{"compound": "Nb6PtIn", "space_group": "No. 200", "method": "DFT-r2SCAN", "E_form [eV/atom]": -0.24}
{"compound": "Cs2Mg3Te4", "space_group": "No. 72", "method": "diffusion Monte Carlo on cohesion (with LDA's fixed nodes, against r2SCAN+rVV10)", "DMC correction to E_coh [eV/atom]": -0.10}
{"compound": "Al2SiTe", "space_group": "I-42d", "method": "DFT-HSE06", "calculated bandgap [eV]": 1.58}
{"compound": "CaGe(BO3)2", "space_group": "R-3", "method": "HSE06, on r2SCAN's cells", "dE_g/dP (HSE06) [meV per GPa]": 40.1, "HSE06 bandgap deformation potential dE_g/dlnV [eV]": -5.25}
{"compound": "C2Te2F6 (1 0 0)", "space_group": "No. 14", "method": "r2SCAN+D4", "surface energy [J/m2]": 0.07}
{"compound": "CaNiGe", "space_group": "P4/nmm", "method": "DFT-r2SCAN", "total magnetic moment per atom [μB/atom]": 0.00}
{"compound": "CrMn2B4", "space_group": "No. 71", "method": "DFT-r2SCAN", "highest magnetic moment on any atom [μ_B]": 2.33, "μ_0M_s [T]": 0.72, "absolute value of the spin polarization at EF [%]": 42, "energy gain of the FM state over the most stable alternative spin configuration [meV per magnetic atom]": -23}
{"compound": "LaCu3Ni4O12", "space_group": "Im-3", "method": "r2SCAN+DMFT at 600 K", "share of the density of states projected onto magnetic ions at the poorer gap edge in dynamical mean-field theory (0 if there is no gap or a wide band sets it) [%]": 0.00}
{"compound": "TmAgTe2", "space_group": "P-421m", "method": "r2SCAN0", "remark": "4f moments left out", "total magnetic moment per atom [μB/atom]": 0.00}
{"compound": "Ba2Pd12Ge7", "space_group": "No. 174", "method": "the RPA on formation and cohesion (on r2SCAN's orbitals)", "RPA atomization energy per atom [eV/atom]": 4.08, "ΔEf^RPA [eV/atom]": -0.58}
{"compound": "BaYFe2O5", "space_group": "No. 51", "method": "r2SCAN+U", "ρ [g/cm3]": 5.91, "energy above the convex hull of competing phases [meV/atom]": 19}
{"compound": "Mn2Sn3O8", "space_group": "No. 186", "method": "DFT-r2SCAN", "energy gain of the most stable altermagnetic configuration over the lowest non-altermagnetic one [meV per magnetic atom]": -1.3}
{"compound": "CdAsP", "space_group": "I212121", "method": "r2SCAN+rVV10", "E_form [eV/atom]": -0.13}
{"compound": "LiBaP", "space_group": "No. 194", "method": "diffusion Monte Carlo on cohesion (with LDA's fixed nodes)", "cohesive energy E_coh from diffusion quantum Monte Carlo [eV/atom]": 3.42}
{"compound": "SrAl2Se4", "space_group": "No. 66", "method": "diffusion Monte Carlo on cohesion (with LDA's fixed nodes)", "cohesive energy E_coh from diffusion quantum Monte Carlo [eV/atom]": 4.20}
{"compound": "NbV3O8", "space_group": "No. 10", "method": "DFT-HSE06", "remark": "the magnetic order is undecided", "highest magnetic moment on any atom [μ_B]": 1.48, "μ_0M_s [T]": 0.37, "energy gain of the FM state over the most stable alternative spin configuration [meV per magnetic atom]": 0.0}
{"compound": "stannite Cu2MgSnS4", "method": "DFT-r2SCAN", "ρ [g/cm3]": 4.01, "energy above the convex hull of competing phases [meV/atom]": 19, "cohesive energy [eV/atom]": 3.80}
{"compound": "Ge2Sb2Se5", "space_group": "No. 164", "method": "DFT-HSE06", "calculated bandgap [eV]": 0.46}
{"compound": "Ti4ZnN2", "space_group": "No. 63", "method": "DFT-r2SCAN", "volume [Å³/atom]": 12.3}
{"compound": "Mn3Si", "space_group": "Fm-3m", "experiment": "volume = 11.67 Å³/atom (diffraction)", "method": "DFT-r2SCAN", "volume [Å³/atom]": 11.2}
{"compound": "SrLaZnRuO6", "space_group": "No. 7", "method": "DFT-HSE06", "total magnetic moment per atom [μB/atom]": 0.00}
{"compound": "Sc3TaN4", "space_group": "Cmmm", "method": "DFT-r2SCAN", "shear modulus of elasticity [GPa]": 187, "elastic modulus [GPa]": 449}
{"compound": "gray Se", "experiment": "band gap = 1.75 eV (hexagonal, approximate value, optical)", "method": "DFT-HSE06", "calculated bandgap [eV]": 1.59}
{"compound": "Bi4O7", "space_group": "No. 2", "experiment": "bulk modulus = 101 GPa (synchrotron powder XRD in a diamond anvil cell)", "method": "r2SCAN+rVV10", "bulk modulus [GPa]": 91}
{"compound": "PdSe", "space_group": "No. 84", "method": "r2SCAN+rVV10", "total magnetic moment per atom [μB/atom]": 0.00}
{"compound": "antiperovskite Ca3BiN", "method": "DFT-HSE06", "calculated minimum direct band gap [eV]": 1.05, "calculated electronic band gap Eg with SOC included [eV]": 0.63}
{"compound": "Ca2As", "space_group": "I4/mmm", "system": "compare: mixture", "method": "BEEF-vdW", "E_f (BEEF-vdW) [eV/atom]": -0.958, "σ(ΔEf) over the BEEF-vdW ensemble [eV/atom]": 0.175, "ensemble uncertainty of the reaction energy for formation from the competing phases [meV/atom]": 20, "fraction of ensemble samples in which its formation from the competing phases is energetically favourable [%]": 3}
{"compound": "spinel CdGa2O4", "space_group": "Fd-3m", "method": "DFT-r2SCAN", "shear modulus of elasticity [GPa]": 59, "elastic modulus [GPa]": 159}
{"compound": "SrIr2Ge2", "space_group": "No. 139", "method": "DFT-r2SCAN", "E_form [eV/atom]": -0.72}
{"compound": "MgSnN2", "space_group": "No. 122", "experiment": "MgSnN2 (alloy, Fm-3m): band gap = 2.3 eV", "method": "DFT-HSE06", "calculated bandgap [eV]": 2.18}
{"compound": "RuGa2", "space_group": "P4/mmm", "method": "DFT-r2SCAN", "volume [Å³/atom]": 16.7}
{"compound": "Nb2MnB2", "space_group": "No. 127", "method": "DFT-r2SCAN", "volume [Å³/atom]": 11.5}